Simulation summary

- InGa2AlP4 (indium gallium aluminum phosphide) (I-4): r2SCAN meta-GGA cell volume per atom 21.5 Å³ per atom
- SO2 (sulfur dioxide) (Fdd2): SOGGA cell volume per atom 20.6 Å³ per atom [expt.: SO2 (Aea2): volume = 18.45 Å³/atom (143 K, diffraction)]
- intermetallic PdCoIn2 (Fm-3m): MACE-MPA-0 (machine-learned potential) cell volume per atom 16.6 Å³ per atom
- Pb6CdS7 (lead cadmium sulfide) (I4/mmm): GGA-PBEsol cell volume per atom 25.0 Å³ per atom
- Cu2IrAg (Pmmm): vdW-DF3-opt2 cell volume per atom 13.7 Å³ per atom
- Rb2LuGaBr6 (rubidium lutetium gallium bromide) (R-3): HSE06 hybrid DFT cell volume per atom 37.4 Å³ per atom
- Zn5S3Te2 (R3m): PET-OMAD-S (machine-learned potential) cell volume per atom 22.6 Å³ per atom
- ScZn3GaSe6 (scandium zinc gallium selenide) (R3m): PET-OMAD-S+D3(BJ) (machine-learned potential) cell volume per atom 22.3 Å³ per atom
- intermetallic KMg2Cd2Bi3 (R-3m): PET-OMat-S (machine-learned potential) cell volume per atom 33.6 Å³ per atom
- NbCoNiAl (F-43m), at 3 GPa: optB86b-vdW cell volume per atom 12.9 Å³ per atom
- Sc2HfIr2 (P-3m1), +1.5% uniaxial strain along [11-20]: PET-MAD-S 1.6 (machine-learned potential) cell volume per atom 19.9 Å³ per atom
- Ag3SbO4 (P-43n), +1% uniaxial strain along [110]: HSE06 hybrid DFT cell volume per atom 15.9 Å³ per atom
- intermetallic W5Ru (Cmmm): PET-OMat-S (machine-learned potential) cell volume per atom 15.9 Å³ per atom
- Al6PSb5 (Pmm2): PET-OMat-S (machine-learned potential) cell volume per atom 28.4 Å³ per atom
- In4N2PBi (P3m1): GGA-PBEsol cell volume per atom 21.8 Å³ per atom
- Heusler TiNi2Ga (Fm-3m): N12 cell volume per atom 12.3 Å³ per atom [expt.: volume = 12.71 Å³/atom (diffraction)]
- Ti4InAlC2 (P-6m2): SCAN cell volume per atom 14.4 Å³ per atom
- RuAsTe (P21/c): rev-vdW-DF2 cell volume per atom 20.6 Å³ per atom
- Ba2Zn2SiPb (P-6m2): N12 cell volume per atom 29.0 Å³ per atom
- SnZn4Se5 (tin zinc selenide) (I-4m2): r2SCAN+rVV10 cell volume per atom 24.9 Å³ per atom
- intermetallic CaHg2 (Imma): PET-OMat-S (machine-learned potential) cell volume per atom 26.5 Å³ per atom
- Ga3NAs2 (P3m1): GGA-PBEsol cell volume per atom 18.7 Å³ per atom
- TiTaNbIr (F-43m): r2SCAN meta-GGA cell volume per atom 16.1 Å³ per atom
- BaPdO3 (P6322): r2SCAN+D3(BJ) cell volume per atom 16.9 Å³ per atom
- intermetallic Nb3W5 (Im-3m): optB86b-vdW cell volume per atom 16.5 Å³ per atom
- InAl3P4 (indium aluminum phosphide) (Amm2), at 3 GPa: r2SCAN meta-GGA cell volume per atom 21.0 Å³ per atom
- ScPS2Se2 (C2): GGA-PBEsol cell volume per atom 23.9 Å³ per atom
- KTe (dipotassium ditelluride) (Pbam), -2.4% biaxial strain in the (001) plane: DFT-LDA cell volume per atom 31.0 Å³ per atom [expt.: unstrained KTe (P63/mmc): volume = 42.70 Å³/atom (diffraction)]
- In3GaSe4 (indium gallium selenide) (R3m), +1.6% uniaxial strain along [11-20]: HSE06+D3(BJ) cell volume per atom 27.1 Å³ per atom
- MgNbN2 (magnesium niobium nitride) (R-3m): PET-OMat-S (machine-learned potential) cell volume per atom 10.7 Å³ per atom
- intermetallic TiCo2Al2 (I4/mmm): r2SCAN meta-GGA (remark: doubtful) cell volume per atom 13.4 Å³ per atom
- GeSi5C2 (Amm2): TPSS cell volume per atom 15.2 Å³ per atom